DFT results

formula & space group & system & functional & remark & result & lab value \\
\hline
YNbN$_2$ & P6$_3$/mmc & (11$\bar{2}$0) surface, d$_{slab}$ = 4.7 Å & HSE06 & - & density of states within about 0.2 eV of the Fermi energy 0.280 states/eV per atom & - \\
orthorhombic AgGaS$_2$ & - & (010) surface, d$_{slab}$ = 11.9 Å & HISS & - & ionisation energy 7.03 eV & - \\
Cu$_2$FeSiSe$_4$ & Fmm2 & Ga incorporated on the Si sublattice, sublattice concentration 1/4 & PBEsol & - & ΔE$_{sub}$ -0.42 eV & - \\
Sr$_2$CdTeO$_6$ & C2/m & (010) surface, d$_{slab}$ = 11.5 Å & HSE06 & - & calculated E$_g$ 2.96 eV & bulk Sr2CdTeO6 (P21/c): band gap 3.8 eV (powder, diffuse reflectance) \\
Al$_6$P$_3$As$_2$Sb & Cm & neutral Sb-on-Al antisite defect (site 2 of 6), 72-atom host supercell & optB88-vdW & - & calculated max. energy gap near E$_F$ 0.428 eV; calculated gap between the highest occupied and lowest unoccupied levels 0.428 eV & - \\
BaLa$_2$Se$_3$ & P$\bar{3}$m1 & neutral La-on-Ba antisite defect, 24-atom host supercell & r2SCAN & - & mean radial shift ⟨Δr⟩ of the defect's first neighbours (negative if inward) -0.114 angstrom; largest atomic shift in the host crystal 0.114 angstrom & - \\
Rb$_2$Mn$_3$O$_4$ & P$\bar{1}$ & Fe incorporated on the Mn sublattice (site 2 of 2), sublattice concentration 1/12 & r2SCAN+rVV10 & not the ground state & ΔE$_{sub}$ 1.14 eV & - \\
Co2Pt2Cu & Imm2 & - & HISS & - & density of states within about 0.2 eV of the Fermi energy 0.310 states/eV per atom; spin polarization near E$_F$ -20.77 %; maximum atom-resolved spin moment 2.419 Bohr magnetons & - \\
Ga$_6$N$_2$P$_3$As & P3m1 & neutral Ga-site vacancy (next to 3 N and 1 P), vs. pure elements, 48 atoms/cell & LDA & doubtful: it includes the strain energy of another functional's geometry & ΔE$_f$ 4.25 eV & - \\
Pb$_3$Cd$_2$S$_5$ & C2/m & In incorporated on the Pb sublattice (site 1 of 2), sublattice concentration 1/9 & PET-OMat-S (machine-learned potential) & - & ΔE$_{sub}$ 0.16 eV & - \\
CsYMnBr$_6$ & P312 & - & PBEsol & - & Hill shear modulus 4.99 GPa; VRH Young's modulus 13.33 GPa; C$_{11}$ 24.92 GPa; C$_{12}$ 11.64 GPa; C$_{13}$ 10.04 GPa; C$_{33}$ 14.21 GPa & - \\
La5Pt2Sn & Fmmm & Y substituting for La (3-fold site), 1 in 20 & HSE06 & doubtful: it includes the strain energy of another functional's geometry & ΔE$_{sub}$ -0.09 eV & - \\